With N12, we obtain for ZnHgPb2Te4 [Pmm2, orthorhombic] (remark: without LO-TO splitting) a top zone-centre optical mode of 152 cm^-1.
Calculations on Ti3Cu3SiGe2 [P-62m] (on the lattice of Sc3Cu3SiGe2) with GGA-PBEsol yield a density of states N(E) averaged over approximately EF ± 0.2 eV of 0.901 states/eV per atom.
With CAM-B3LYP, we obtain for BiSrKBr6 [P312, trigonal] (remark: without LO-TO splitting) a top zone-centre optical mode of 153 cm^-1.
Calculations on ilmenite-type MnGeO3 [R-3] with optB88-vdW yield a maximum spin magnetic moment on a single atom of 4.378 Bohr magnetons. Experimentally, MnGeO3 (R-3) has an ordered moment of 4.6 μB (for Mn, 4.2 K, time-of-flight neutron powder diffraction).
Calculations on Hg3CdTeSe3 [Cm, monoclinic] with HISS yield a theoretical band gap of 0.57 eV.
Calculations on VAu4 [I4/mmm] (-3% biaxial strain in the (001) plane) with GGA-PBEsol yield a density of states N(E) averaged over approximately EF ± 0.2 eV of 0.568 states/eV per atom and an average in-plane stress (σxx + σyy)/2 (tensile > 0) of -4.811 GPa.
Calculations on MnPtNi2 [P4/mmm, tetragonal] (at the lattice parameters of Ni2PtPd) with GGA-PBEsol yield a density of states N(E) averaged over approximately EF ± 0.2 eV of 1.100 states/eV per atom, an average band velocity magnitude at EF of 2.633 10⁵ m/s, a spin polarisation near the Fermi level of 12.14 % and a maximum spin magnetic moment on a single atom of 3.468 Bohr magnetons.
With r²SCAN, we obtain for TiO2-II [Pbcn] (-1.2% uniaxial strain along [010]) an a-axis lattice constant of 4.568 Å, a lattice parameter b of 5.447 Å, a cell length c of 4.904 Å, a volumetric mass density of 4.347 g/cc, a nearest-neighbor distance averaged over all atoms of 1.870 Å and a shortest Ti–neighbor distance in the first coordination shell of 1.870 Å. Measurements on TiO2 (Pbcn) find a = 4.531, b = 5.501, c = 4.906 Å (powder, on the paper's own axes). Measurements on unstrained TiO2 (srilankite, Pbcn) find a density of 4.37 g/cm³.
Calculations on AgCo2Ti2 [Immm, orthorhombic] with r²SCAN (remark: doubtful) yield a ΔHf of -0.03 eV per atom.
With GGA-PBEsol, we obtain for Nb2CrMn [Fm-3m] (+2% uniaxial strain along [001]) a lowest zone-center optical phonon frequency (negative if imaginary) of 219.8 cm^-1.
Calculations on PbLi2GeS3Se [Cm, monoclinic] with GGA-PBEsol yield an average electron effective mass of 0.36 m0.
Calculations on MoWTi2C4 [P2/m, monoclinic] with r²SCAN yield a density of states N(E) averaged over approximately EF ± 0.2 eV of 0.299 states/eV per atom.
Calculations on Au2LaGe2 [I4/mmm, tetragonal] with RPA@r2SCAN yield a ΔHf of -0.57 eV per atom.
With GGA-PBEsol, we obtain for CaB2S4 [Cccm, orthorhombic] a mean atomic volume of 17.4 Å³/atom.
Calculations on Ag2CdSiSSe3 [Cm] with HSE yield a lowest zone-center optical phonon frequency (negative if imaginary) of 36.02 cm^-1.
With GW (G0W0@r2SCAN), we obtain for Nb2Pb2O7 [C2/m, monoclinic] (remark: doubtful: the step to a band edge, which was taken from another method's bands, may not hold here) a theoretical band gap of 4.09 eV.